| formula | space group | case | functional | remark | result | measured |
|---|---|---|---|---|---|---|
| CdGaSbS | R3m | - | AMSET without the carriers' screening of phonons (r2SCAN's bands fitted to HSE06's, with spin-orbit coupling) | - | polar optical phonon (POP) fraction of intrinsic hole scattering at room temperature 93 %; thermoelectric power factor (PF) anisotropy ratio, best/worst axis, with hole doping optimized for the best axis (AMSET, T = 300 K) 19.7; p-type PF_max (AMSET, best axis, 300 K) 10.4 μW/(cm K²); AMSET-predicted p-type electrical conductivity at a carrier density of 10¹⁹ cm⁻³ and T = 300 K 304 S/cm; AMSET-calculated mobility at room temperature for a hole concentration of 10¹⁹ cm⁻³ 189 cm²/Vs | - |
| Cu2 Mg1 Sn1 Te4 | I-42m | - | r2SCAN+rVV10 | - | largest eigenvalue of κ_lat (r2SCAN, phonon BTE, T = 300 K) 6.54 W/mK | - |
| weberite-type calcium pyroantimonate | - | (001) facet | r2SCAN meta-GGA | perhaps lowered by a distortion | specific surface energy 1.66 J/m2 | - |
| orthorhombic chromium vanadate | Cmcm | - | r2SCAN+U | - | atomic volume 11.5 Å3/atom | volume 11.38 Å³/atom (diffraction) |
| O4 Sn2 Ti1 | P42/mbc | - | r2SCANh | - | static dielectric constant κ 73.0 | - |
| Mo1 Na3 O4 | Pmn21 | - | r2SCAN+U | the magnetic order is undecided | site magnetic moment (max.) 0.44 μB; μ_0M_s 0.09 T; lowest energy among non-FM spin configurations, referenced to FM 0.0 meV per magnetic atom | - |
| TmPtGe2 | Immm | - | r2SCAN, from the optical spectrum | - | Drude plasma frequency 3.47 eV | - |
| Cd2Zn2Te3S | C2 | - | r2SCAN+rVV10 | - | formation energy per atom -0.59 eV/atom | - |
| ScPtAl | P-62m | - | r2SCAN meta-GGA | - | crystal density 8.43 g cm⁻³; formation energy ΔE_cp relative to the most competing phases 37 meV per atom; energy of cohesion 5.63 eV/atom; density of states at the Fermi level 0.73 per eV per atom | - |
| Ba1 F1 Sb1 Zn1 | P4/nmm | (201) facet | r2SCAN+rVV10 | - | specific surface energy 0.66 J/m2 | - |
| rock-salt CaS | Fm-3m | - | PBE0 | - | PBE0 band gap 4.11 eV | band gap 4.4 eV |
| La3 Sn1 Te2 | C2/c | - | r2SCAN meta-GGA | - | shear elastic modulus 30 GPa; E 75 GPa | - |
| Cu1 O10 P2 Ti2 | P21/c | - | r2SCAN+U | with a line 82% as strong at 1004 cm⁻¹ | frequency of the most intense IR-active mode 662 cm^-1 | - |
| HfCu | Cmcm | - | r2SCAN, from the optical spectrum | - | Drude plasma frequency 3.88 eV | - |
| CuSe2 | Pa-3 | - | r2SCAN with the coupling to phonons | - | electronic specific heat coefficient γ calculated with r2SCAN 6.56 mJ/(mol K²) | - |
| Ba2BiScO6 | Fm-3m | (311) surface | r2SCAN meta-GGA | may be polar | specific surface energy 1.12 J/m2 | - |